Computed values

Crystal & Symmetry & Case & Functional & Remark & Result & measured \\
\hline
alpha-CV$_2$ & - & under uniaxial strain of +2% in the [100] direction & MS-B86bl & - & density of states within about 0.4 eV of the Fermi energy 0.619 states/eV per atom & - \\
manganese(II) molybdate & C2/c & - & PBEsol+DMFT & not the ground state & maximum dynamically screened moment of a d shell in the paramagnetic state 4.793 Bohr magnetons; max. instantaneous d moment 4.814 Bohr magnetons & - \\
ScAg2O4 & I41/a & +2% biaxial strain in the (001) plane & PET-OMat-S (machine-learned potential) & - & mean atomic volume 12.1 Å³/atom & - \\
barium nitride Ba$_5$N$_4$ & Cmce & - & DFT-r2SCAN & - & density ρ 6.059 g/cm3; average nearest-neighbor distance 2.436 Å; unit-cell parameter a 14.55 Å; cell parameter along the b axis 6.948 Å; unit-cell parameter c 8.056 Å; average distance from the N site to its first coordination shell 2.688 Å & - \\
strontium mercury fluoride SrHgF$_4$ & Cmcm & - & DFT-PBEsol & - & effective mass of electrons 0.49 m₀ & - \\
potassium tantalum oxide & R-3 & - & SevenNet-0+D3(BJ) (machine-learned potential) & - & mean atomic volume 15.3 Å³/atom & KTaO3 (Pm-3m): volume = 12.69 Å³/atom (298 K, diffraction) \\
Sn$_3$TiS$_7$Se & R3m & under uniaxial strain of +1% in the [0001] direction & WC & - & effective mass of electrons 0.64 m₀ & - \\
tetramanganese nitride & Pm-3m & ε = +1.6% along [111], all other strain components zero & PBEsol+DMFT & - & maximum dynamically screened moment of a d shell in the paramagnetic state 3.158 Bohr magnetons; max. instantaneous d moment 3.451 Bohr magnetons & - \\
hafnium(IV) selenide & R-3m & - & r2SCAN+D3(BJ) & - & B$_0$ 34 GPa & - \\
GeBi$_2$Te$_4$ & R-3m & - & DFT (LDA) & - & mean atomic volume 31.0 Å³/atom & volume = 29.61 Å³/atom (diffraction) \\
MnLaNP & P4/nmm & +1.5% (001) biaxial strain & DFT-r2SCAN & doubtful & mean atomic volume 15.3 Å³/atom & - \\
intermetallic BaMgAu & P-62m & under uniaxial strain of +3% in the [11-20] direction & DFT-PBEsol & - & total energy per atom referenced to zero strain 0.773 meV/atom; longitudinal stress in uniaxial tension (+) or compression (−) 0.251 GPa & - \\
zinc metavanadate & C2 & under uniaxial strain of -3% in the [100] direction & DD-r2SCANH & - & computed band-gap energy 4.49 eV & ZnV2O6 (C2): optical gap = 2.09 eV (from a Tauc plot for an indirect gap, at an unstated temperature, by diffuse reflectance, on a powder) \\
ScZr4TiGe4 & P4/m & - & HISS+SOC & - & computed band-gap energy 0.00 eV & - \\
silver cadmium aluminum telluride AgCdAlTe$_3$ & Cm & (001) biaxial strain, ε$_∥$ = +1.6%, ε$_⊥$ = 0 & evGW@r2SCAN & - & computed minimum direct band gap 1.540 eV & - \\
tin molybdenum selenide SnMoSe$_4$ & I4$_1$md & - & DFT-PBEsol & - & mean atomic volume 24.8 Å³/atom & - \\